First-principles data

compound & space group & case & experiment & functional & softest optical mode frequency at q = 0 (negative if unstable) [1/cm] & mean electronic dielectric constant ε$_{∞}$ & n$_{avg}$ (long-wavelength limit, mean over directions) \\
\hline
wurtzite zinc telluride & #186 & 6 GPa & ZnTe (F-43m) at ambient pressure: electronic permittivity 7.28; ZnTe (cubic, point group -43m, F-43m) at ambient pressure: refractive index 3.01 (single crystal, at 616 nm) & PBEsol & 27.78 & 8.712 & 2.952 \\